DFT results

[DFT-LDA] hexagonal AgGeTm in P-62m, #189: lattice constant a = 6.904 Å, lattice constant c = 4.184 Å, density = 10.08 g/cm³, mean distance to the nearest neighbour = 2.747 Å, shortest distance from Ge to its first shell of neighbours = 2.657 Å, longest distance from Ge to its first shell of neighbours = 2.939 Å [experimental value: a = 7.056, c = 4.145 Å (powder X-ray diffraction at room temperature)]
[DFT (PBEsol)] Mo2SSe3, nanosheet (remark: doubtful): electron affinity = 3.73 eV
[r2SCAN meta-GGA] trigonal C3PbSi3Sn in P3m1, #156 (remark: doubtful: it includes the strain energy of another functional's geometry): formation energy = -0.03 eV/atom
[PBE+D3] trigonal CdMgO3Zn in P3m1, #156: volume = 13.6 Å³/atom
[DFT (PBEsol)] PbH2GeO4 in I-42d, at 6 GPa: volume = 10.9 Å³/atom
[DFT (PBE)] monoclinic GeSiSn in Cm, #8, +1.6% biaxial strain in the (001) plane, other dimensions held: mean distance to the nearest neighbour = 2.505 Å, shortest distance from Si to its first shell of neighbours = 2.389 Å, longest distance from Si to its first shell of neighbours = 2.647 Å
[r2SCAN meta-GGA] tetragonal As2Cu2Sr in I4/mmm, #139, on the lattice of SrPd2As2: density of states within about 0.2 eV of the Fermi level = 0.254 states/eV per atom
[r2SCAN meta-GGA] cubic ReTaYZn in F-43m, #216: density of states within about 0.2 eV of the Fermi level = 0.643 states/eV per atom, mean Fermi velocity = 3.401 10⁵ m/s
[r2SCAN meta-GGA] hexagonal ReS8Ti2W in P-6m2, #187: largest spin moment on one atom = 0.565 μB
[DFT-LDA] monoclinic Ge3Si5 in Cm, #8: hole mass (harmonic mean over directions) = 0.147 m_e
[PBE0] hexagonal BiLi6P in P-6m2, #187, +1.5% biaxial strain in the (0001) plane: calculated band gap = 1.43 eV
[PBE+rVV10L] rhombohedral BeCdSSe in R3m, #160: hole mass (harmonic mean over directions) = 0.348 m_e